AuH4CoO4 (P-1), 2D sheet, N = 2 layers | LDA+U | electron affinity (EA): 3.4 eV
SnSi3C2Ge2 (R3m) | PBEsol | electronic density of states near the Fermi level (within about 0.4 eV): 0.142 states/eV per atom
α-cristobalite SiO2 | Vashishta (force field) | volume per atom: 14 Å3/atom [measured: volume 14.11 Å³/atom (10 K, diffraction)]
defect chalcopyrite Ga2CdSe4, biaxially strained by -0.5% in the (001) plane | PBE | unit cell dimension a: 5.839 Å | c lattice constant: 11.06 Å [measured: unstrained Ga2CdSe4 (I-4): a = 5.743, c = 10.756 Å (structure refinement)]